Calculated properties

With BLYP, we obtain for CuV2S4 (Fd-3m) a volume of 18.1 Å³/atom. With vdW-DF-cx, we obtain for monazite-type strontium selenate a volume of 14.6 Å³/atom. In experiments on it, the volume is 14.52 Å³/atom (diffraction). Calculations on monoclinic CuF2 (P21/c) with revPBE yield a volume of 13.6 Å³/atom. In experiments on it, the volume is 11.45 Å³/atom (diffraction). Calculations on Li2In2GeS6 (Cc) with r²SCAN yield a volume of 23.1 Å³/atom. Experimentally, it has a volume of 22.29 Å³/atom (296 K, diffraction).